Compound  Symmetry  Method  Cell volume per atom [A^3/atom]  measured
9R-BaRuO3  -  BLYP  14.8  volume 13.78 Å³/atom (diffraction)
olivine LiNiPO4  -  optB88-vdW  9.9  volume 9.81 Å³/atom (diffraction)
dolomite CaMg(CO3)2  R-3  MS2  10.7  volume 10.67 Å³/atom (diffraction)
CuSiO3·H2O  R-3  r2SCAN+U  9.9  volume 9.92 Å³/atom (diffraction)
YGa  #63  PET-OMATPES (a learned potential that was trained on r2SCAN), at its own relaxed structure and not DFT's  23.9  volume 23.79 Å³/atom (diffraction)
3C-SiC  #216  revPBE  10.6  volume 10.35 Å³/atom (diffraction)
ferruccite (NaBF4)  -  B3LYP  12.4  volume 12.11 Å³/atom (diffraction)
C15 TmPt2  -  AM05  17.8  volume 17.97 Å³/atom (diffraction)